DFT results

We ran r2SCAN on cubic perovskite BaMoO3 (space group Pm-3m) (10 GPa) and found that its volume per atom is 12.6 Å^3/atom.
We ran GFN1-xTB (tight binding) on wurtzite boron phosphide (uniaxial [11-20] strain of -3%) and found that its lowest optical-branch frequency at the BZ center (negative for an imaginary mode) is 190.9 cm^-1.
We ran PBE on ordered CdS0.75Se0.25 (space group P3m1) (2 GPa) and found that its calculated Eg (direct) is 0.819 eV.
We ran MACE-MPA-0 (machine-learned potential) on Li4MgCdO4 (space group C2/m) and found that its G_VRH is 40.58 GPa, its aggregate Young's modulus Y (VRH) is 103.3 GPa, its νH is 0.273, its polycrystalline P-wave velocity is 6.254 km s⁻¹, its polycrystalline transverse sound velocity is 3.495 km s⁻¹ and its elastic Debye temperature θD is 514.4 K.
When In3ScO6 (space group R32) is calculated with SevenNet-0 (machine-learned potential), the polycrystalline transverse sound velocity is 3.020 km s⁻¹ and the elastic Debye temperature θD is 429.4 K.
When Ga0.5In0.5N (alloy, wurtzite, P63mc) is measured, the band gap is 1.75 eV (film, 295 K, optical absorption). When ordered Ga0.5In0.5N (space group Cmmm) is calculated with LAK, the calculated VBM–CBM gap is 1.29 eV.
We ran LDA (VWN) on CuCo3 (space group R-3m) and found that its calculated VBM–CBM gap is 0.00 eV.
We ran optB88-vdW on Ti2CN (space group R-3m) and found that its near-Fermi-level density of states (DOS, window half-width ≈ 0.2 eV) is 0.343 states/eV per atom and its average electron speed at the Fermi level is 5.802 10⁵ m/s.
When WN (tungsten mononitride) (space group P63mc) (8 GPa) is calculated with PBEsol, the near-Fermi-level density of states (DOS, window half-width ≈ 0.2 eV) is 0.646 states/eV per atom and the average electron speed at the Fermi level is 4.143 10⁵ m/s.
When VSn3S8 (space group P2/m) (uniaxial [010] strain of -2.4%) is calculated with PBE+D3(BJ), the near-Fermi-level density of states (DOS, window half-width ≈ 0.4 eV) is 0.307 states/eV per atom, the near-EF spin polarization is 45.83 %, the largest local magnetic moment (spin contribution) is 0.719 μB, the energy relative to the unstrained structure is 4.560 meV per atom and the σ (uniaxial, tension positive) is -2.950 GPa.
When Co2Ni3Si10 (space group C2/m) (+2% biaxial strain parallel to (001)) is calculated with PBE, the first-shell Ni bond distance (max.) is 2.403 Å and the lattice strain perpendicular to the (001) planes is -1.769 %.
When Bi2IrFeO6 (space group P4mm) is calculated with r2SCAN, the near-Fermi-level density of states (DOS, window half-width ≈ 0.2 eV) is 0.289 states/eV per atom, the near-EF spin polarization is -74.86 % and the largest local magnetic moment (spin contribution) is 3.989 μB.
We ran PBE0@PBE on a sheet of WO2 and found that its calculated Eg (direct) is 3.390 eV.
When SnMoS2Se2 (space group P-6m2) (+2% biaxial strain parallel to (0001)) is calculated with rev-vdW-DF2, the volume per atom is 22.0 Å^3/atom.
When ZnTe (P63mc) is measured, the volume is 27.59 Å³/atom (diffraction). When wurtzite zinc telluride (space group P63mc) is calculated with MACE-MPA-0+D3(BJ) (machine-learned potential), the volume per atom is 28.7 Å^3/atom.
We ran RPBE on cubic Laves phase MgCu2 (10 GPa) (remark: without LO-TO splitting) and found that its ω_max(Γ) is 345 cm^-1.
We ran PET-OMAD-S+D3(BJ) (machine-learned potential) on CsKTe (space group F-43m) (lattice parameters set to CsKSe values) and found that its B0 is 29 GPa.
When ordered Hf0.25Ti0.75O2 (space group P2/m) is calculated with GFN1-xTB (tight binding), the me* is 1.43 m_e.
We ran PET-OMat-S (machine-learned potential) on dhcp gold and found that its lowest optical-branch frequency at the BZ center (negative for an imaginary mode) is 20.69 cm^-1.
When CaLaAl2O6 (space group Fm-3m) is calculated with r2SCAN, the calculated VBM–CBM gap is 0.00 eV.
When Zr2Si3C3Sn2 (space group R3m) is calculated with PBEsol (remark: doubtful: it includes the strain energy of another functional's geometry), the formation energy per atom is 0.24 eV per atom.
We ran PBEsol on SbGa2AlN4 (space group P-42m) and found that its volume per atom is 12.8 Å^3/atom.
When In5Ga2P4As3 (space group R3m) is calculated with PBE, the length of lattice vector a is 4.193 Å, the cell length c is 72.20 Å, the ρ_calc is 4.813 g cm⁻³, the ⟨dNN⟩ is 2.546 Å, the minimum first-shell coordination distance d_min of Ga is 2.483 Å and the first-shell Ga bond distance (max.) is 2.519 Å.
When BaScSiH (space group P-6m2) is calculated with MS2 (remark: doubtful: it includes the strain energy of another functional's geometry), the formation energy per atom is -0.48 eV per atom.
When an atomically thin sheet of GaS (gallium(II) sulfide) (uniaxially strained by +1.6% along a shortest lattice vector, transverse dimensions unchanged) is calculated with SevenNet-l3i5+D3(BJ) (machine-learned potential), the energy relative to the unstrained structure is 1.559 meV per atom and the σ2D (uniaxial, tensile positive) is 1.095 N/m.
We ran rSCAN on ZrGeO4 (zirconium germanate) (space group Cmmm) and found that its directional harmonic mean hole mass ⟨1/mh*⟩⁻¹ is 1.711 m_e.
When WMoS3Se (space group Cm) (+1.5% (100) biaxial strain, out-of-plane dimension fixed) is calculated with SevenNet-0+D3(BJ) (machine-learned potential), the energy relative to the unstrained structure is 6.454 meV per atom and the direction-averaged in-plane stress σip (positive for tension) is 3.753 GPa.
When GeSc2Se2Te2 (space group Imm2) is calculated with PET-OMAD-S (machine-learned potential), the volume per atom is 25.4 Å^3/atom.
We ran PET-OMat-S+D3(BJ) (machine-learned potential) on ordered Sc0.5In0.5N (space group P-4m2) and found that its C44 is 56.22 GPa, its νH is 0.349, its polycrystalline P-wave velocity is 6.070 km s⁻¹, its polycrystalline transverse sound velocity is 2.926 km s⁻¹ and its elastic Debye temperature θD is 396.8 K.
When Hg3SeTe2 (space group C222) is calculated with PET-OMat-S (machine-learned potential), the volume per atom is 34.8 Å^3/atom.
We ran PBE on SrAg2Hg (space group Cmcm) (uniaxial [001] strain of +1.2%) and found that its length of lattice vector a is 4.836 Å, its b lattice parameter is 11.19 Å, its cell length c is 7.524 Å, its ρ_calc is 8.225 g cm⁻³, its ⟨dNN⟩ is 2.996 Å and its minimum first-shell coordination distance d_min of Sr is 3.316 Å.
We ran HSE06@PBE on ordered Ge0.25Si0.75O2 (space group P2/m) (uniaxial [100] strain of -1.6%) and found that its calculated Eg (direct) is 5.991 eV.